Calculated properties

K3NaSn3Se8 (space group No. 125) by the study of doping limits (r2SCAN+rVV10, against HSE06's band edges) -> n-type doping limit below the CBM 0.32 eV, p-type pinning level E_pin − E_VBM 0.80 eV, larger of the n-type and p-type doping limits 0.80 eV
LaMg5Ga2 (space group Immm), (130) surface by r2SCAN+rVV10 -> work function 3.73 eV
Bi2FeO6(11-21) (space group No. 150) by r2SCAN+U+rVV10 -> surface energy per unit area 0.92 J/m²
In5P3S3 (space group No. 8) by r2SCAN+rVV10 -> density ρ 4.44 g/cm^3, energy relative to the most stable decomposition products 44 meV/atom, E_coh 3.51 eV per atom
AgCu2PTe4 (space group No. 121) by r2SCAN+rVV10 -> E_f -0.01 eV per atom
CaSnO3 (space group Pnma) by DFT-HSE06 -> computed minimum direct band gap 4.37 eV, computed Eg (with SOC) 4.28 eV; vs experiment: band gap 4.4 eV (orthorhombic perovskite)
Y2Zn15Ga2 (space group No. 166) by r2SCAN+rVV10 -> atomic volume 15.4 Å³/atom
CoCN2 (space group No. 194) by r2SCAN+U -> atomic volume 10.5 Å³/atom; vs experiment: volume 10.49 Å³/atom (293 K, diffraction)
merwinite (Ca3MgSi2O8), (100) facet by DFT-r2SCAN -> surface energy per unit area 1.16 J/m²
Cu16Mg8FeSn7Te32 (space group No. 121) by r2SCAN+rVV10 -> shear modulus 17 GPa, elastic modulus (E) 47 GPa
TaV2C2 (space group No. 166), Cu in an interstitial position (Cu_i) by DFT-r2SCAN (remark: with one C atom pushed out of its site, with the framework broken) -> binding energy for single-Cu insertion -2.79 eV
Ti3SnO8 (space group No. 3) by DFT-r2SCAN -> ion-clamped dielectric constant (r²SCAN) 5.88
PbGaO(BO3) (space group Pnma), (101) surface by DFT-r2SCAN -> IP 5.37 eV
Sc2TiN3 (space group No. 164) by DFT-r2SCAN -> atomic volume 10.6 Å³/atom
HfTaSe4(100) (space group No. 12) by r2SCAN+D4 -> surface energy per unit area 0.13 J/m²
Hf2Cu2Ga3(150) (space group No. 63) by DFT-r2SCAN -> surface energy per unit area 1.78 J/m²
rosiaite (PbSb2O6) by DFT-r2SCAN -> area fraction of {0001} facets in the Wulff shape 33 %
Li2Ca3Zn2P4 (space group No. 12) by DFT-HSE06 -> computed band gap 1.45 eV
CaF2-type PtGa2 by r2SCAN+rVV10 -> shear modulus 24 GPa, elastic modulus (E) 68 GPa
Ra3Bi2O (space group No. 63) by r2SCAN+rVV10 -> net magnetization 0.00 μB per atom
Zr3Fe2Si3 (space group Cmcm) by DFT-r2SCAN -> bulk modulus B0 147 GPa
Cs2AgBiCl6 double perovskite (space group Fm-3m), (111) surface by r2SCAN+rVV10 -> CO adsorption energy with the functional used in this calculation -0.625 eV
Ba2ZnSb2 (space group No. 72), temperature: 300, doping: 20 by r2SCAN with spin-orbit coupling -> conductivity effective mass at an electron concentration of 10²⁰ cm⁻³ and 300 K 0.92 m₀, power factor S²σ at optimal electron doping at 300 K for a relaxation time of 10 fs 7.5 μW/(cm K²), doping-optimised n-type power factor along the most favourable axis at 300 K for a 10 fs scattering time 11.4 μW/(cm K²), transport effective mass of holes for p = 10²⁰ cm⁻³ at 300 K 0.57 m₀, p-type PF_max (300 K, τ = 10 fs) 6.0 μW/(cm K²), best-axis power factor S²σ at optimal hole doping at 300 K for a relaxation time of 10 fs 7.7 μW/(cm K²)
CaC2-type BaO2, N incorporated on the O sublattice (N_O) by the study of a defect (r2SCAN, against HSE06's band edges) -> mid-gap defect formation energy in the most favourable chemical-potential limit 2.28 eV